Simulation summary

## Mo3VS4Se4 (P3m1), +1% biaxial strain in the (0001) plane, other dimensions held
PBE+D3(BJ) results
total magnetic moment per atom: 0.07 μ_B/atom

## Li<sub>3</sub>Fe<sub>3</sub>Se<sub>4</sub> (Cm), same cell size and shape as Fe<sub>3</sub>Cu<sub>3</sub>Se<sub>4</sub>
GGA-PBEsol results
total magnetic moment per atom: 0.83 μ_B/atom

## NbRuSr<sub>2</sub>O<sub>6</sub> (P4/mmm), -1% uniaxial strain parallel to [110]
GGA-PBE results
total magnetic moment per atom: 0.12 μ_B/atom

## RuPdGe (P4/nmm), +1.5% biaxial strain in the (001) plane
AM05 results
total magnetic moment per atom: 0.01 μ_B/atom

## InCuTb (P-62m), (0001) biaxial strain, ε = -1.5%
GGA-PBEsol results
total magnetic moment per atom: 2.03 μ_B/atom

## NiFe<sub>2</sub> (I4/mmm), starting from orthorhombic Fmmm
GGA-PBE results
total magnetic moment per atom: 1.94 μ_B/atom

## CrF3 (R-3c)
GGA-PBE results
total magnetic moment per atom: 0.00 μ_B/atom

## Ni<sub>9</sub>Pt<sub>2</sub>Mn (P4/mmm)
GGA-PBEsol results
total magnetic moment per atom: 0.78 μ_B/atom

## Eu2Co3Ga10 (P4/mbm)
PBE+U results
total magnetic moment per atom: 0.00 μ_B/atom

## La4FeCuO8 (Cmmm), +1.6% biaxial strain in the (010) plane
GGA-PBE results
total magnetic moment per atom: 0.21 μ_B/atom

## NiMgO<sub>2</sub> (R-3m)
GGA-PBEsol results
total magnetic moment per atom: 0.50 μ_B/atom

## VFeO<sub>3</sub> (R3c), (0001) biaxial strain, ε = +1.5%
r²SCAN results
total magnetic moment per atom: 1.16 μ_B/atom
observed: unstrained VFeO3 (phase not stated): saturation moment per atom = 0.03 μB (4.2 K, at 11 kG, weak net moment, vibrating coil magnetometer)

## L10 MnPt, [100]–[001] shear strain: +4.5%
RPBE results
total magnetic moment per atom: 0.00 μ_B/atom

## Cu2Sb-type dimanganese antimonide, -1.5% uniaxial strain parallel to [001]
r²SCAN results
total magnetic moment per atom: 0.00 μ_B/atom
observed: unstrained Mn2Sb (P4/nmm): saturation moment per atom = 0.553 μB (polycrystal, SQUID magnetometry)

## In<sub>2</sub>Mn<sub>3</sub>Re<sub>3</sub>C<sub>2</sub> (Pmmm)
WC results
remark: not the ground state
total magnetic moment per atom: 0.68 μ_B/atom

## V<sub>2</sub>AgLaO<sub>6</sub> (P4/mmm), at p = 4 GPa
GGA-PBEsol results
total magnetic moment per atom: 0.13 μ_B/atom